First-principles data

Within PET-OMat-S (machine-learned potential), orthorhombic MoV₂C (Cmcm, No. 63) is found to have an average volume per atom of 11.4 Å3/atom.

Within r2SCAN+rVV10, hexagonal HgSnSeTe (P6₃mc, No. 186) (under 3 GPa pressure) is found to have an average volume per atom of 29.9 Å3/atom.

Ba2InBiO6 (P4/mmm) (P4/mmm order with 67% unlike pairs) was studied in DFT-r2SCAN, where its average volume per atom equals 15.3 Å3/atom.

trigonal Pd₇Ni₂Sn₂Sb (P3̄m1, No. 164) (under 4 GPa pressure) was studied in PET-MAD-S 1.6 (machine-learned potential), where its average volume per atom equals 15.1 Å3/atom.

Within DFT-HSE06, ordered inverse spinel Zn₂TiO₄ (biaxially strained by +1.5% in the (001) plane) is found to have an average volume per atom of 11.0 Å3/atom. In experiments on unstrained Zn2TiO4 (P4322), the volume is 10.81 Å³/atom (diffraction).

Within DFT-r2SCAN, SiO2 (I41/amd) is found to have an average volume per atom of 8.5 Å3/atom. Experiment gives SiO2 (P3221) a volume of 12.57 Å³/atom (diffraction).

monoclinic Sn₄S₂OSe₃Te₂ (Pm, No. 6) was studied in rev-vdW-DF2, where its average volume per atom equals 25.3 Å3/atom.

monoclinic Cu₂CdSiSe₃Te (Cm, No. 8) (under 0.5 GPa pressure) was studied in DFT-HSE06, where its average volume per atom equals 23.9 Å3/atom.

Within DFT (LDA), gamma-TiAl (P4/mmm) (-0.5% uniaxial strain along [001]) is found to have an average volume per atom of 15.3 Å3/atom.

tetragonal NiBiNO (P4/nmm, No. 129) (under 3 GPa pressure) was studied in DFT-r2SCAN, where its average volume per atom equals 13.1 Å3/atom.

Within HSE06+D3, triclinic C₆H₅BrN₂ (P1̄, No. 2) is found to have an average volume per atom of 12.5 Å3/atom.

Within DFT-r2SCAN, rhombohedral Mg₄PdAg₂ (R3̄m, No. 166) is found to have an average volume per atom of 19.1 Å3/atom.